Computed values

Within DFT (PBEsol), sulvanite-type NbCu3S4 is found to have a volume of 20 Å³ per atom. Experiment gives it a volume of 20.80 Å³/atom (294 K, diffraction).
θ-TaN (space group P-6m2) was studied in PET-OMat-S (machine-learned potential), where its volume equals 11 Å³ per atom. Experiment gives it a volume of 10.78 Å³/atom (diffraction).
Within rev-vdW-DF2, HgCd4ZnS6 (space group Pm) is found to have a volume of 25 Å³ per atom.
ZnCd3S4 (space group P-43m) was studied in PET-OMat-S (machine-learned potential), where its volume equals 25 Å³ per atom.
ordered Ge0.75Si1.25C (space group Pm) was studied in DFT (PBEsol), where its volume equals 14 Å³ per atom.
LaCe2Ir9 (space group R3m) was studied in DFT (PBEsol), where its volume equals 18 Å³ per atom.
RbKPtCl6 (space group F-43m) was studied in DFT (PBEsol), where its volume equals 26 Å³ per atom.
Within GFN1-xTB (tight binding), ordered InP0.25As0.5Sb0.25 (space group Pmm2) is found to have a volume of 29 Å³ per atom.
LaNaO2 (space group R-3m) was studied in PET-OMat-S (machine-learned potential), where its volume equals 16 Å³ per atom.
Zn4Mg2S3Te3 (space group Cm) was studied in PET-OMAD-S (machine-learned potential), where its volume equals 25 Å³ per atom.
ordered LuTa0.5Nb0.5O4 (space group P2) was studied in DFT (PBE) (remark: doubtful), where its volume equals 13 Å³ per atom.
Nb2NiS5 (space group Cmcm) was studied in PBE+D3(BJ), where its volume equals 19 Å³ per atom.
Within r²SCAN+rVV10, ordered InSe0.75S0.25 (space group R3m) is found to have a volume of 29 Å³ per atom.
ordered InP0.5As0.5 (space group Cm) was studied in DFT (PBEsol), where its volume equals 27 Å³ per atom.
Within PET-OMat-S (machine-learned potential), PdNi (space group P-6m2) is found to have a volume of 13 Å³ per atom.
Within MACE-MPA-0 (machine-learned potential), ordered Na0.5Li0.5Ta0.5Nb0.5O3 (space group R3) is found to have a volume of 13 Å³ per atom.
Within DFT (PBE), HfWTe8 (space group P422) is found to have a volume of 30 Å³ per atom.
Pt3PdSr2 (space group R-3m) was studied in DFT (PBEsol), where its volume equals 20 Å³ per atom.
HfZrTi2Ge4Si4 (space group C222) was studied in DFT (r2SCAN), where its volume equals 16 Å³ per atom.
ordered BiSBr0.25Cl0.75 (space group Pm) was studied in PET-MAD-S 1.6+D3(BJ) (machine-learned potential), where its volume equals 26 Å³ per atom.
Within DFT (PBE), Ge2Si (space group Pmn21) is found to have a volume of 23 Å³ per atom.
Within SevenNet-0+D3(BJ) (machine-learned potential), chalcopyrite MgGeAs2 is found to have a volume of 24 Å³ per atom.
Within DFT (PBEsol), Hf2GaSi (space group Pmn21) is found to have a volume of 17 Å³ per atom.
Within DFT (PBE), GeSi3O8 (space group Immm) is found to have a volume of 8 Å³ per atom.
NiCoFe2 (space group P4/mmm) was studied in DFT (PBE), where its volume equals 12 Å³ per atom.
Within DFT (r2SCAN), Cd6S5Se (space group P1) is found to have a volume of 26 Å³ per atom.
Ag3Ca3As2P (space group P-6) was studied in DFT (PBEsol), where its volume equals 20 Å³ per atom.
ordered WSe1.5Te0.5 (space group Pmn21) was studied in rev-vdW-DF2, where its volume equals 22 Å³ per atom.
Al8Cu2AuAg (space group C222) was studied in PET-MAD-S 1.6 (machine-learned potential), where its volume equals 16 Å³ per atom.
Within DFT (r2SCAN), Ni7Pt5Fe2Mn2 (space group P2) is found to have a volume of 13 Å³ per atom.
ordered Sn0.5Ge0.5O2 (space group Pmn21) was studied in rigid-ion Morse (force field), where its volume equals 11 Å³ per atom.
CaLiH3 (space group Pm-3m) was studied in DFT (r2SCAN), where its volume equals 9 Å³ per atom.